Computed values

tetragonal Sc$_4$As$_2$PSe (space group P4/mmm) / r2SCAN / bulk modulus 95 GPa
trigonal ScMn$_3$Ni$_8$ (space group P3m1), Zn-on-Ni substitution (site 1 of 4), 1 in 24 / optPBE-vdW (remark: doubtful: it includes the strain energy of another functional's geometry) / substitution energy -0.1 eV
trigonal BaMnWO$_6$ (space group P312), neutral Ba self-interstitial, 27-atom cell / PBEsol+SOC / net spin moment of the cell 10.99 μB / largest spin moment on one atom 4.319 μB / largest orbital moment on one atom, in size 0.024 μB
n = 2 Ruddlesden–Popper Sr$_3$Ti$_2$O$_7$, Au-on-Ti substitution, 1 in 8 / B3PW91 / calculated widest gap near the Fermi level 0.812 eV / calculated gap between filled and empty levels 0.000 eV; vs experimental value: undoped Sr3Ti2O7 (layered perovskite, I4/mmm): band gap 3.2 eV
MgBe2Zn2S5 (space group R3m), Al substituting for Zn (site 2 of 2), 1 in 6 / r2SCAN / substitution energy 1.5 eV
CuAlSTe (space group Cc) / HSE06 / bulk modulus 68 GPa
Li2TlAsI6 (space group R-3), (11-20) surface, 10.8 Å film / HSE06 / electron affinity 4.0 eV
(100) tetragonal Cu$_2$AlBSe$_4$ surface (space group I-4), 13.4 Å film / PET-MAD-S 1.6 (machine-learned potential) / surface energy 0.9 J/m²
ScNbGe, (001) thin film, about 7 Å thick (on the ordered crystal's own axes), with La for the outermost Sc / PBEsol / work function 2.7 eV
BaSrAu$_4$, (100) thin film, about 7 Å thick ({11-20} on the underlying hexagonal axes), with Cu for the outermost Au / HSE06 / calculated band gap 0.0 eV
cubic NbFeIrAl (space group F-43m) / PET-OMat-S (machine-learned potential) / shear modulus (Hill average) 38.35 GPa / Young's modulus (Hill average) 108.7 GPa / elastic constant C11 229.0 GPa / elastic constant C12 213.3 GPa / elastic constant C44 93.46 GPa / Poisson's ratio (Hill average) 0.417
(11-20) trigonal ScPbIO$_6$ surface (space group P312), 10.7 Å film / PBEsol / surface energy 1.0 J/m²
C11b Cr2Al (space group I4/mmm), Zn substituting for Cr, 1 in 18 / r²SCAN+rVV10 / density of states within about 0.4 eV of the Fermi level 0.684 states/eV per atom
Zn2In4Se7S (space group Pm) / MACE-MPA-0+D3(BJ) (machine-learned potential) / volume 26 Å³ per atom
EuPtGe (space group P213), (001) surface, 9.7 Å film / HSE06 (remark: doubtful: it includes the strain energy of another functional's geometry) / surface energy 1.1 J/m²
L12 UIr$_3$ / LDA+SOC / volume 16 Å³ per atom; vs experimental value: volume 16.45 Å³/atom (diffraction)
trirutile ZnTa$_2$O$_6$ / PBEsol / elastic constant C13 151.1 GPa / elastic constant C33 379.8 GPa / elastic constant C44 78.28 GPa / Poisson's ratio (Hill average) 0.314
(100) orthorhombic BaH$_2$TeO$_2$F$_4$ surface (space group Pmn2$_1$), 16.4 Å film / r²SCAN+D3(BJ)-ATM / electron affinity 1.8 eV
hexagonal TaCrB$_4$ (space group P6/mmm), Co-on-Cr substitution, 1 in 4 / r2SCAN (remark: doubtful) / density of states within about 0.4 eV of the Fermi level 0.246 states/eV per atom / spin polarisation near the Fermi level -7.65 % / net spin moment of the cell 9.207 μB / largest spin moment on one atom 2.457 μB
(110) monoclinic V$_4$Mo$_5$ surface (space group C2/m), 3.7 Å film / PBEsol / work function 4.3 eV
trigonal La$_2$Pd$_6$Zn (space group P-3m1), neutral Pd vacancy defect, 27-atom cell / PBEsol / density of states within about 0.4 eV of the Fermi level 0.276 states/eV per atom
Ru₂Si₂U (space group C2/m), Zr-on-U substitution, substitution level 1/6 / r2SCAN (remark: doubtful: it includes the strain energy of another functional's geometry) / substitution energy -0.2 eV
orthorhombic Ca$_2$Pd$_2$Cu (space group Immm), neutral Pd-on-Cu antisite, 30-atom cell / r²SCAN+SOC / density of states within about 0.4 eV of the Fermi level 0.349 states/eV per atom
PdAu3In3Sn3 (space group P3m1), (11-20) surface, 8.9 Å film / HSE06 (remark: doubtful: it includes the strain energy of another functional's geometry) / surface energy 0.7 J/m²
VPtSe₃Te, substitutional iodine impurity at the selenium site (site 3 of 3) in a sheet, with 8.33% iodine / r2SCAN (remark: doubtful) / work function 5.1 eV
Nb4Pd9Pt3 (space group Cm) / r2SCAN / volume 15 Å³ per atom
triclinic ZnInGaSe$_3$Te (space group P1), neutral Te-on-Se antisite (site 3 of 3), 35-atom cell / HSE06 / calculated widest gap near the Fermi level 1.934 eV / calculated gap between filled and empty levels 1.934 eV
orthorhombic YGa$_4$Al (space group Pmma), Ni-on-Al substitution, 1 in 4 / PBEsol / density of states within about 0.4 eV of the Fermi level 0.387 states/eV per atom
rhombohedral Ca$_4$PdAu$_2$Ag (space group R-3m) / PBEsol / formation energy -0.6 eV per atom
(10-10) ZrNiAl-type GdPdAl surface, 6.2 Å film / PBEsol+DMFT (remark: 4f levels left out) / calculated band gap 0.0 eV
hexagonal HfPdSb (space group P-62m) / PBEsol / volume 19 Å³ per atom
Ag3SbSe3 (space group R-3), neutral He interstitial, 28-atom cell, from the pure elements / r2SCAN / formation energy 0.2 eV